Li$_{2}$HgGeS$_{2}$Te$_{2}$ (C2)
functional: GGA-PBEsol
remark: doubtful
lattice constant a: 12.87 Å
mean distance from the Li site to its 4 nearest neighbours: 2.557 Å

Ge$_{4}$Sn$_{2}$S$_{4}$TeSe (Cm), -1.5% (001) biaxial strain
functional: r²SCAN
remark: doubtful: it relaxed to a cell whose proportions differ from the given one's by over 8%
lowest optical phonon at the zone centre (negative if imaginary): 44.48 cm⁻¹

beta-BeO
functional: GGA-PBEsol
lowest optical phonon at the zone centre (negative if imaginary): 180.9 cm⁻¹
mean lattice thermal conductivity at 300 K: 211.5 W/(m K)
lattice thermal conductivity across the c axis at 300 K: 167.5 W/(m K)
lattice thermal conductivity along the c axis at 300 K: 299.6 W/(m K)
mean lattice thermal conductivity at 300 K with a single isotope of each element: 213.6 W/(m K)
measured: BeO (P63mc): thermal conductivity 2.2 W/(cm K) (ceramic, 99.5% BeO), thermal conductivity 2.5 W/(cm K) (approximate); BeO (bromellite, P63mc): thermal conductivity 370 W/(m K) (in the basal plane)

LaCuOS (P4/nmm)
functional: r²SCAN
computed band gap: 1.96 eV
measured: band gap 3.1 eV (ZrCuSiAs type)

PtTeBr$_{2}$ (P2$_{1}$/m)
functional: evGW@r2SCAN
computed smallest direct gap: 2.539 eV

HfNiBi (F$\bar{4}$3m), biaxially strained by +3% in the (110) plane, cell otherwise fixed
functional: r²SCAN
remark: without LO-TO splitting
highest zone-center phonon: 170 cm-1

Mg2STe (P3m1), -3% uniaxial strain along [0001]
functional: GLLB-SC
computed band gap: 3.63 eV

BaY$_{2}$O$_{4}$ (Fd$\bar{3}$m)
functional: HISS+SOC
transverse speed of sound in a polycrystal: 2.717 km/s
elastic Debye temperature: 351.0 K

Al$_{4}$Si (I4/m)
functional: GGA-PBEsol
resistivity at 300 K: 5.5 μΩ cm

CuInSO (C2/m)
functional: LDA+U
remark: doubtful: it includes the strain energy of another functional's geometry
energy of mixing from CuInO2 and CuInS2 in the R-3m structure: 43.46 meV/atom

NiAl (Cmcm)
functional: GGA-PBEsol
volume: 12.2 Å³/atom
measured: NiAl (Pm-3m): volume 11.96 Å³/atom (diffraction)

Ca$_{3}$Al$_{2}$Te$_{6}$ (R3)
functional: GGA-PBEsol
lowest optical phonon at the zone centre (negative if imaginary): 37.92 cm⁻¹